DFT results

FrPtF$_{6}$ (R$\bar{3}$m), (0001) plane strained biaxially by -1%
functional: HSE03
remark: doubtful: the cell isn't fully relaxed
atomic volume: 20 Å³/atom

copper gallium diselenide (CuGaSe$_{2}$) (P3m1)
functional: DFT (LDA)
atomic volume: 21 Å³/atom
experiment: CuGaSe2 (I-42d): volume = 21.76 Å³/atom (293 K, diffraction)

Hf$_{2}$Au$_{2}$InGa (P$\bar{4}$m2)
functional: DFT-r2SCAN
atomic volume: 21 Å³/atom

SrAgPdSi$_{2}$ (I$\bar{4}$m2)
functional: DFT-HSE06
atomic volume: 19 Å³/atom

H2GaCl5 (P1)
functional: r2SCAN+D3(BJ)-ATM
atomic volume: 23 Å³/atom

Ge$_{3}$C (P$\bar{6}$m2)
functional: PET-MAD-S 1.6 (machine-learned potential)
atomic volume: 18 Å³/atom

In$_{3}$GaSe$_{4}$ (R3m)
functional: HSE06+D3(BJ)
atomic volume: 27 Å³/atom

RbK2NaBr4 (P2/m)
functional: rev-vdW-DF2
atomic volume: 35 Å³/atom